{"compound": "HfSiTi", "space_group": "P4/nmm, #129", "method": "r2SCAN", "ρ [g/cm3]": 8.234, "average distance from each atom to its closest neighbor [Å]": 2.691, "unit cell dimension a [Å]": 3.759, "c-axis length [Å]": 7.263, "mean Hf-site bond distance (CN = 5) [Å]": 2.756}
{"compound": "Ag2Ca3Mg", "space_group": "P4/mmm, #123", "method": "HISS", "density of electronic states g(E) within roughly 0.2 eV on either side of the Fermi level [states/eV per atom]": 0.607}
{"compound": "MgPb2Zn2Se5", "space_group": "I-4m2", "method": "PBEsol", "remark": "without LO-TO splitting", "highest phonon wavenumber at q = 0 (without LO–TO splitting) [cm^-1]": 304}
{"compound": "chalcopyrite As2GeZn", "space_group": "I-42d, #122", "method": "PBEsol", "calculated VBM–CBM gap [eV]": 0.2, "measured": "band gap = 1.15 eV (chalcopyrite, 300 K)"}
{"compound": "galena (PbS)", "space_group": "Fm-3m, #225", "method": "PBEsol", "remark": "without LO-TO splitting", "highest phonon wavenumber at q = 0 (without LO–TO splitting) [cm^-1]": 68, "measured": "highest zone-centre phonon = 65 cm⁻¹ (at 300 K)"}
{"compound": "Au2Pt3", "space_group": "R-3m, #166", "system": "sheared by +3% between the [11-20] and [0001] axes", "method": "HSE06", "calculated VBM–CBM gap [eV]": 0.0}
{"compound": "AlB2InP2Sb2", "space_group": "Pmm2, #25", "method": "PBEsol", "atomic volume [Å^3/atom]": 20}
{"compound": "Co5SbTe2", "space_group": "I4/mmm, #139", "method": "HSE06", "remark": "doubtful: it includes the strain energy of another functional's geometry", "enthalpy of formation [eV/atom]": 0.3}
{"compound": "V2NiSi2", "space_group": "P4/mbm", "method": "PET-OMat-S (machine-learned potential)", "elastic stiffness constant C44 [GPa]": 134.3, "Poisson's ratio from the Hill-averaged bulk and shear moduli": 0.271, "longitudinal wave speed c_L in a polycrystal [km s⁻¹]": 7.273, "transverse wave speed c_T in a polycrystalline solid [km s⁻¹]": 4.074, "Θ_D (elastic) [K]": 578.1}
{"compound": "Cu", "method": "vdW-DF2", "density of electronic states g(E) within roughly 0.2 eV on either side of the Fermi level [states/eV per atom]": 0.295, "average v_F [10⁵ m/s]": 11.59, "orientationally averaged unscreened plasma frequency [eV]": 9.013, "orientationally averaged ρλ figure of merit [10⁻¹⁶ Ω m²]": 7.089, "measured": "plasma energy = 9.04 eV (unscreened Drude value)"}
{"compound": "ordered SnS0.5Te0.5", "space_group": "R-3m, #166", "method": "r2SCAN", "atomic volume [Å^3/atom]": 28}
{"compound": "Nb2Se5", "space_group": "C2/m", "method": "PBEsol", "enthalpy of formation [eV/atom]": -0.4}